Simulation summary

Crystal; Space group; Case; Functional; Remark; Result; experimental value
cubic perovskite BaNbO3; Pm-3m, No. 221; +1% (111) biaxial strain, out-of-plane dimension fixed; PBEsol+DMFT; -; "largest lasting magnetic moment of any d shell in the paramagnetic regime 0.216 μB; highest instantaneous on-site magnetic moment of the d electrons 1.491 μB; effective mass enhancement 1.256"; -
Cd2ZnS2Se; P3m1, No. 156; at p = 6 GPa; GGA-PBEsol; -; volume change -7.852 %; -
MgAgInTe3; Cm; -; HSE; -; atomic volume 34.1 Å³ per atom; -
SnGeTe3; P-31m, No. 162; under biaxial strain of -1% in the (0001) plane; LDA+SOC; -; computed Eg 0.00 eV; -
CuMnO2; P-1, No. 2; -; PBEsol+SOC; -; "largest local spin magnetic moment μ_spin 3.472 μB; largest orbital moment magnitude on any atom 0.006 μB"; ordered moment 3.03 μB (triclinic low-temperature crednerite (C-1 setting), for Mn, 4 K, neutron powder diffraction)
LaAu4Ag; F-43m, No. 216; -; HSE; -; atomic volume 20.6 Å³ per atom; -
cadmium oxide; Fm-3m, No. 225; +1.6% (001) biaxial strain, out-of-plane dimension fixed; optB86b-vdW; -; "DOS within ~0.2 eV of EF 0.251 states/eV per atom; average band velocity magnitude at EF 2.149 10⁵ m/s; strain energy Es 5.544 meV/atom; mean biaxial stress (tension positive) 4.443 GPa"; -
Hf4CoNi3Ge4; I-42m, No. 121; -; PET-OMat-S (machine-learned potential); -; atomic volume 15.6 Å³ per atom; -
VPtGa; Cmcm, No. 63; under uniaxial strain of -3% in the [010] direction; r²SCAN; -; net magnetization 0.00 Bohr magnetons per atom; -
Ti2GaC MAX phase; P63/mmc; -2.4% uniaxial strain along [0001]; PET-OMAD-S (machine-learned potential); -; "strain energy Es 5.447 meV/atom; uniaxial stress (tension positive) -5.433 GPa"; -
MgAl2Se2Te2; C2, No. 5; -; LDA; -; computed Eg 1.82 eV; -
Ca2B2SiO7; P-421m, No. 113; [100] axis strained by +2%, remaining dimensions unchanged; GLLB-SC; -; effective mass of electrons 0.56 m_e; -
Nb3Mo2Co; Cmmm; -; MACE-MPA-0 (machine-learned potential); -; "isotropic shear modulus μ (Hill approximation) 68.14 GPa; Hill Young's modulus EH 185.3 GPa; Poisson's ratio (Voigt–Reuss–Hill average) 0.360; vL (polycrystal) 5.860 km/s; polycrystalline shear wave velocity 2.743 km/s; Debye characteristic temperature from elastic data 363.5 K"; -
Mo3Co2Ni; P-6m2; on the lattice of Mo3Ru2Ni; vdW-DF-C09; -; "DOS within ~0.2 eV of EF 1.147 states/eV per atom; spin polarization near the Fermi level -8.54 %; largest local spin magnetic moment μ_spin 0.595 μB"; -
BaPbIn4O8; Pm, No. 6; -; r²SCAN; doubtful; effective mass of electrons 0.54 m_e; -
SrNb2S6; P-31m, No. 162; -; GGA-PBEsol; -; ΔEf -1.11 eV atom⁻¹; -
lead zinc tungstate; Fm-3m, No. 225; -; TASK; -; computed Eg 3.46 eV; -
Ga3In3As4Sb2; P3m1, No. 156; -; LDA; doubtful: it includes the strain energy of another functional's geometry; ΔEf -0.14 eV atom⁻¹; -
wurtz-stannite MgCu2SiSe4; -; under uniaxial strain of -0.5% in the [010] direction; GGA-PBEsol; -; atomic volume 21.6 Å³ per atom; unstrained MgCu2SiSe4 (Pmn21): volume 21.98 Å³/atom (293 K, diffraction)
FeTe5; Cmmm, No. 65; -; r²SCAN; -; "DOS within ~0.2 eV of EF 0.298 states/eV per atom; spin polarization near the Fermi level 18.09 %; largest local spin magnetic moment μ_spin 3.270 μB"; -
NiNa2Mn2O6; R3, No. 146; at the lattice parameters of NiAg2Mn2O6; TM; -; largest local spin magnetic moment μ_spin 2.730 μB; -
Cr4Fe2AlGa; Pmmn; -2% biaxial strain in the (010) plane; r²SCAN; -; "cell parameter a 2.800 Å; b-axis length 3.943 Å; unit-cell edge length c 16.02 Å; volumetric mass density 7.817 g/cm3; nearest-neighbor distance averaged over all atoms 2.393 Å; minimum distance from Ga to its nearest neighbors 2.418 Å"; -
C20H17N3O3; P1, No. 1; at p = 4 GPa; r2SCAN+D3(BJ); doubtful; directionally averaged hole effective mass (harmonic mean) 3.157 m_e; -
RbYbBr3; Pm-3m; -; HSE; -; "volumetric mass density 4.563 g/cm3; nearest-neighbor distance averaged over all atoms 3.064 Å; cell parameter a 5.660 Å; mean distance d_avg of the 12 nearest atoms from the Rb site 4.002 Å"; -